r2SCAN meta-GGA predicts that a thin (11-20)-oriented layer of MgSe (approx. thickness 8 Å, S instead of the outermost Se) has an average nearest-neighbor distance ⟨dNN⟩ of 2.421 Å, a thickness excluding van der Waals radii of 6.222 Å and a distance from a substituted site to the nearest host atom in the film of 2.366 Å.
PET-MAD-S 1.6 (machine-learned potential) gives NaNO2 (space group Imm2) a volume of 13.0 Å3/atom. In experiments on NaNO2 (Imm2), the volume is 13.83 Å³/atom (diffraction).